Calculated properties

compound & space group & functional & largest atomic magnetic moment [μB] & magnetic polarization J [T] & magnitude of the spin polarisation P at the Fermi energy [%] & magnetic energy difference ΔE = E$_{other}$ − E$_{FM}$ (lowest-energy other order) [meV per magnetic atom] & observed \\
\hline
GdRu2Si2 & I4/mmm & DFT-r2SCAN & 7.10 & 1.00 & 13 & 5 & ordered moment 6.98 μB (for Gd, at 5 K, by neutron diffraction, on a powder), saturation moment per atom 1.4 μB (ThCr2Si2-type tetragonal, forced ferromagnetic, single crystal, 5 K, magnetization) \\